First-principles data

MACE-MPA-0 (machine-learned potential) run on BaCoC2O6 (R-3m) finished: bulk modulus B_0 = 70 GPa
DFT-LDA run on C6H8Bi8S8 (C2/m), at p = 3 GPa finished: theoretical band gap = 0.0 eV
DFT (r2SCAN) run on PdMoTiTa (P4mm), shear strain of +4.5% between the [100] and [001] directions finished: ⟨d_NN⟩ = 2.693 Å, d_min(Mo–first shell) = 2.676 Å, longest Mo–X distance (X = first-shell neighbor) = 3.225 Å
HSE06+D3(BJ) run on fluorite-type silica finished: theoretical direct gap E_g,dir = 3.602 eV [experimental value: SiO2 (P42/mnm): optical gap 8.75 eV (single crystal, 290 K, optical absorption threshold)]
r²SCAN+SOC run on BaIn6Si2 (P4/mmm), on the lattice of BaIn6Al2 finished: electronic DOS in a window of about ±0.2 eV centered on the Fermi energy = 0.482 states/eV per atom
PET-OMat-S (machine-learned potential) run on Zr4Ti4CuAg3 (Cm), -1.5% biaxial strain in the (010) plane finished: cell volume per atom = 19 Å3/atom
MACE-MPA-0 (machine-learned potential) run on ZnCu2PdY4 (R-3m) finished: lowest q = 0 optical phonon frequency ν_opt (minus sign if imaginary) = 54.04 cm-1
hybrid DFT (HSE06) run on AlNb2N (P6_3/mmc) finished: cell volume per atom = 14 Å3/atom
rVV10 run on C2H5AsO2 (P1), at p = 4 GPa finished: cell volume per atom = 9 Å3/atom
hybrid DFT (HSE06) run on CuCo3W2 (R-3m) finished: net magnetization = 1.1 μ_B/atom
mBEEF run on FeNb4Ta3 (P4/mmm), FM ordering (remark: doubtful: it includes the strain energy of another functional's geometry) finished: E_form = 0.0 eV atom⁻¹
MS-PBEl run on Cu5Ag4Co (P3m1) finished: net magnetization = 0.2 μ_B/atom
DFT (r2SCAN) run on V2Mo2C3 (R3m), at p = 8 GPa finished: unit-cell edge length a = 2.942 Å, unit-cell parameter c = 28.66 Å, calculated density = 7.647 g/cc, ⟨d_NN⟩ = 2.063 Å, d_min(V–first shell) = 1.997 Å, longest V–X distance (X = first-shell neighbor) = 2.088 Å
PET-OMat-S+D3(BJ) (machine-learned potential) run on ReVMo2S8 (Imm2) finished: bulk modulus B_0 = 56 GPa
MACE-MPA-0 (machine-learned potential) run on PtPdTa6 (Pm-3) finished: E_form = -0.3 eV atom⁻¹
DFT-LDA run on ZrPt4S7Se3 (P3m1), -0.8% biaxial strain in the (0001) plane (remark: doubtful: the gap is so narrow that the bands may be crossed or inverted) finished: theoretical direct gap E_g,dir = 0.792 eV